Calculated properties

formula & space group & case & method & remark & result & lab value \\
\hline
BaGa2O7P2 & R32 & - & HSE06 & doubtful: the cell's symmetry or starting geometry may have kept it from a lower structure & density ρ 3.664 g/cc; mean NN distance 1.725 Å; lattice constant a 4.970 Å; length of lattice vector c 28.65 Å; mean distance between the phosphorus site and the 3 closest atoms 1.577 Å & - \\
hexagonal LiO & P63/mmc & started as P63/mmc & PBEsol+D3(BJ) & doubtful: it includes the strain energy of another functional's geometry & formation energy from the elements -1.5 eV atom⁻¹ & formation enthalpy = -640 kJ/mol for Li2O2 \\
GeMg4O8Si & F-43m & +1.5% biaxial strain in the (001) plane, other dimensions held & PBEsol & doubtful: two programs disagree under PBEsol & energy relative to the unstrained structure 5.062 meV/atom & - \\
3R-silver gallate & - & -0.8% uniaxial strain along [0001] & HSE06 & doubtful & m_h* (harmonic average over directions) 0.690 mₑ & - \\
BiCo3CuIn & P3m1 & - & PBEsol & - & density of electronic states g(E) within roughly 0.2 eV on either side of the Fermi level 0.828 states/eV per atom; degree of spin polarisation around E_F 7.63 %; maximum local spin moment 0.548 μ_B & - \\
Cd2SSe3Zn2 & R3m & - & PET-OMAD-S (machine-learned potential) & - & G_VRH 20.37 GPa; modulus of elasticity (Hill average) 54.61 GPa; second-order elastic constant C11 85.39 GPa; second-order elastic constant C12 40.71 GPa; second-order elastic constant C13 39.05 GPa; second-order elastic constant C33 107.3 GPa & - \\
PtW3 & Pm-3n & - & r2SCAN-L & - & density of electronic states g(E) within roughly 0.2 eV on either side of the Fermi level 0.932 states/eV per atom & - \\
Se4Te2Ti2Zr & P-3m1 & - & r2SCAN+D3(BJ) & - & density of electronic states g(E) within roughly 0.2 eV on either side of the Fermi level 0.259 states/eV per atom & - \\
Co3Cu6TiZr2 & Fmmm & -1.6% biaxial strain in the (001) plane & PBEsol & - & cell volume per atom 13 A^3/atom & - \\
F6GaTl & R-3 & -1.5% biaxial strain in the (0001) plane & GLLB-SC & - & computed VBM–CBM gap 5.8 eV & - \\
orthorhombic zinc silicon nitride & Pna21 & +3.6% shear strain between [100] and [010] & MACE-MPA-0 (machine-learned potential) & - & energy relative to the unstrained structure 5.260 meV/atom; σ_shear 4.405 GPa & - \\
La4AsSe3 & R-3m & - & PET-OMat-S (machine-learned potential) & - & formation energy from the elements -1.9 eV atom⁻¹ & - \\
GeNiRu2Si2 & P4/mmm & - & rMS-RPBEl & - & cell volume per atom 12 A^3/atom & - \\
CaPbMo2O8 & I-4 & - & RPA@r2SCAN & - & formation energy from the elements -2.2 eV atom⁻¹ & - \\
In4Sb2SeSn & I-42m & - & r²SCAN & - & G_VRH 19.95 GPa; modulus of elasticity (Hill average) 51.63 GPa; second-order elastic constant C11 58.68 GPa; second-order elastic constant C12 33.95 GPa; second-order elastic constant C13 32.69 GPa; second-order elastic constant C33 59.84 GPa & - \\
CrRh2Se4 & C2/m & spins parallel & HSE06 & - & computed VBM–CBM gap 0.0 eV & - \\
ordered Zr0.5Ti1.5B & P-1 & -0.75% biaxial strain in the (100) plane & PBEsol & - & computed VBM–CBM gap 0.0 eV & - \\
Cu5Hg & Cmmm & - & HSE06 & - & lowest ω_opt(Γ) (< 0 if imaginary) 80.22 1/cm & - \\
ZrPt2Ni & I4/mmm & - & HISS & - & Debye temperature Θ_D from the average sound velocity 349.4 K & - \\
In3LiSb2Te2 & P-4m2 & - & GW (G0W0 from HSE06) & - & computed minimum vertical band gap 1.149 eV & - \\
Hg7Se5Te2 & R3m & -0.75% biaxial strain in the (0001) plane & Stillinger-Weber (force field) & - & energy relative to the unstrained structure 0.789 meV/atom; mean in-plane stress σ_∥ (positive = tensile) -0.568 GPa & - \\
C4H5ClN2O4 & P21/c & at 4.5 GPa & rVV10 & - & cell volume per atom 9 A^3/atom & C4H5ClN2O4 (P21/c) at ambient pressure: volume = 10.63 Å³/atom (294 K, diffraction) \\
NaO12Pb4Ta3 & Im-3m & - & MN12-SX & - & computed VBM–CBM gap 3.6 eV & - \\
Nb4SSe6Te & Cm & - & r2SCAN+D3(BJ) & - & density of electronic states g(E) within roughly 0.4 eV on either side of the Fermi level 0.646 states/eV per atom & - \\
AlFe2Zn & I4/mmm & spins ferromagnetic & LDA & - & density of electronic states g(E) within roughly 0.4 eV on either side of the Fermi level 0.816 states/eV per atom; degree of spin polarisation around E_F -53.02 %; maximum local spin moment 2.171 μ_B & - \\
CH2P4 & P1 & - & r2SCAN+D3(BJ) & - & formation energy from the elements 0.3 eV atom⁻¹ & - \\
ordered Ta1.5Nb0.5O5 & Cm & - & vdW-DF-cx & doubtful & effective mass of electrons 0.42 mₑ & - \\
BCu4Ni2Ti2 & I4/mmm & on the lattice of Ti2Rh4Ni2B & BEEF-vdW & - & magnetization M 0.3 μ_B/atom & - \\
manganous sulfide & P42/mnm & - & PBEsol+SOC & not the ground state & magnetization M 2.4 μ_B/atom & - \\
In3Ti5 & Cmmm & - & PET-MAD-S 1.6 (machine-learned potential) & - & G_VRH 43.97 GPa; modulus of elasticity (Hill average) 114.1 GPa; VRH Poisson's ratio 0.297; polycrystalline longitudinal elastic wave velocity v_l 4.836 km/s; transverse elastic wave velocity in the polycrystal 2.598 km/s; Debye temperature Θ_D from the average sound velocity 325.9 K & - \\
Lu5Se4S & I4/mmm & - & r²SCAN & - & formation energy from the elements -1.8 eV atom⁻¹ & - \\
InSbTe2 & C2/m & at 1 GPa & PBEsol & - & computed VBM–CBM gap 0.0 eV & - \\